Formula & Symmetry & System & experiment & Method & Calculated band gap [eV] \\
\hline
Bi2Te2S & R-3m & sheet, 1 layer & bulk Bi2Te2S (R-3m): band gap = 0.22 eV (polycrystal, from the Seebeck coefficient against temperature) & PBE0@PBE & 2.14 \\
Ga$_{4}$Se$_{3}$S & - & two-dimensional (2D) nanosheet & - & PBEsol & 2.15 \\
InGaP2 & P3m1 & (11-20) surface, 6.1 Å film & InGaP2 (phase not stated): band gap = 1.83 eV (p-type layer in tandem cell) & PBEsol & 1.09 \\
titanium orthosilicate (TiSiO$_{4}$) & I$\bar{4}$, no. 82 & - & - & r²SCAN & 4.60 \\
Ge$_{2}$N$_{2}$O & Cmc2$_{1}$, no. 36 & (010) surface plane, 5.8 Å slab & - & GLLB-SC & 3.26 \\
Al$_{2}$PAs & Cm, no. 8 & - & - & PBE0@PBE & 2.82 \\
SiGe & P6$_{3}$mc, no. 186 & - & Si0.5Ge0.5 (alloy, amorphous): optical gap = 1.45 eV (film, hydrogenated a-Si,Ge:H, about 50 at.% Ge, glow discharge, Tauc plot) & PBE & 0.33 \\
TiMoN2 & P-3m1 & (10-10) surface, 12.2 Å film & - & PBE & 0.00 \\
half-Heusler yttrium platinum antimonide & - & (110) surface plane, 13.8 Å slab & bulk YPtSb (F-43m): band gap = 0.16 eV (high-temperature resistivity) & HSE06 & 0.20 \\
BaBiO$_{2}$Cl & Cmcm, no. 63 & - & band gap = 3.71 eV (powder, UV-vis diffuse reflectance) & HSE03 & 4.19 \\
MgLuLi$_{2}$ & Fm$\bar{3}$m, no. 225 & (110) surface plane, 10.0 Å slab & - & PBE & 0.00 \\
Ca2SrPBi & P4/mmm & (110) surface, 6.1 Å film & - & PBE & 0.55 \\
SnGeSe$_{4}$ & - & two-dimensional (2D) nanosheet & - & PBEsol & 0.22 \\
Na2SbNbO6 & Fm-3m & - & - & LDA & 2.98 \\
In$_{6}$Se$_{5}$S & Cm, no. 8 & two-dimensional (2D) nanosheet, thickness 1 layer & - & PBE0@PBE & 3.02 \\
Ga$_{3}$AlAs$_{4}$ & Cm, no. 8 & (010) surface plane, 8.1 Å slab & Ga0.75Al0.25As (alloy, F-43m): band gap = 1.81 eV (film, 300 K, direct, reflectivity) & PBEsol & 1.38 \\